Calculated properties

| formula | symmetry | case | theory | remark | calculated E_g [eV] | observed |
|---|---|---|---|---|---|---|
| SrZr0.125Hf0.875O3 | Pnma | random alloy | hybrid DFT (HSE06) | - | 5.9 | - |
| BaAgSeF | P4/nmm | - | DFT (r2SCAN) | - | 1.8 | - |
| Ba0.714Sr1.286In2O5 | Ima2 | random alloy | hybrid DFT (HSE06) | - | 2.3 | - |
| Ba7B4S13 | C2/c | - | r2SCAN+rVV10 | - | 2.7 | - |
| CuIn0.5Al0.5Se2 | I-42d | configurationally random alloy | hybrid DFT (HSE06) | - | 1.4 | - |
| LiCrBr4 | P2/m | - | r2SCAN+U+rVV10 | - | 1.5 | - |
| alphaII-vanadium oxyphosphate | - | - | r2SCAN+rVV10 | - | 1.8 | - |
| Cu1.25Ag0.75CdGeS4 | Pmn21 | configurationally random alloy | hybrid DFT (HSE06) | - | 1.6 | - |
| columbite-(Fe) (iron(II) niobate) | - | - | r2SCAN+U | - | 1.9 | band gap 2.08 eV (columbite, Fe2+ to Nb5+ charge transfer) |
| Mg3Ta6O11 | P-3m1 | - | DFT (r2SCAN) | - | 0.7 | - |
| Cu2ZnGeS1.5Se2.5 | I-42m | configurationally random alloy | hybrid DFT (HSE06) | - | 1.1 | - |
| Ag0.65Cu0.35GaTe2 | I-42d | configurationally random alloy | hybrid DFT (HSE06) | - | 1.2 | - |
| ZnGaON | Pca21 | - | DFT (r2SCAN) | - | 1.7 | - |
| AgAl0.267In0.733O2 | R-3m | configurationally random alloy | hybrid DFT (HSE06) | - | 1.9 | - |
| dolomite CaMg(CO3)2 | R-3 | - | DFT (r2SCAN) | - | 5.9 | - |
| Dy0.5Gd1.5O3 | Ia-3 | configurationally random alloy | hybrid DFT (HSE06) | 4f levels left out | 5.2 | - |
| rutile GeO2 | P42/mnm | - | DFT (r2SCAN) | - | 2.5 | band gap 4.68 eV (rutile) |
| vanadium dioxide (VO2) | Pca21 | - | r2SCAN+U | - | 0.6 | VO2 (phase not stated): band gap 0.6 eV (insulating phase) |
| Ga2TiF8 | C2/m | - | DFT (r2SCAN) | - | 2.3 | - |
| Ga1.25Co0.75O3 | C2/m | random alloy | hybrid DFT (HSE06) | - | 3.0 | - |
| Cd0.371Hg0.629Te | F-43m | configurationally random alloy | hybrid DFT (HSE06) | - | 0.5 | - |
| Mo0.85Ru0.15S2 | R3m | random alloy | hybrid DFT (HSE06) | - | 0.7 | - |
| Sr1.5Ba0.5ZnWO6 | Fm-3m | configurationally random alloy | hybrid DFT (HSE06) | The cell didn't keep the structure that is given, since the atoms of one kind of site moved 0.25 Å together, so its values are those of a distorted form | 4.6 | - |
| Zn0.5Cd0.5Se | P63mc | configurationally random alloy | hybrid DFT (HSE06) | - | 1.9 | undoped Cd0.5Zn0.5Se (alloy, F-43m): band gap 2.1 eV (experimental value quoted from Adachi's 2009 compilation) |
| Cu2Cd0.917Mg0.083SiSe4 | Pmn21 | random alloy | hybrid DFT (HSE06) | - | 1.6 | - |
| Ag3F5 | C2/m | - | DFT (r2SCAN) | - | 0.0 | - |
| Cu1.917Ag1.083AsS4 | Pmn21 | random alloy | hybrid DFT (HSE06) | - | 1.0 | - |
| TiNb2C3 | C2/m | - | DFT (r2SCAN) | - | 0.0 | - |
| AlAs0.636Sb0.364 | F-43m | configurationally random alloy | hybrid DFT (HSE06) | - | 1.8 | - |
| LaNiCuSi2 | P4/nmm | - | DFT (r2SCAN) | - | 0.0 | - |
| Sr0.255Pb0.745S | Fm-3m | configurationally random alloy | hybrid DFT (HSE06) | - | 1.8 | - |
| ZnTe0.622Se0.378 | F-43m | random alloy | hybrid DFT (HSE06) | - | 2.1 | - |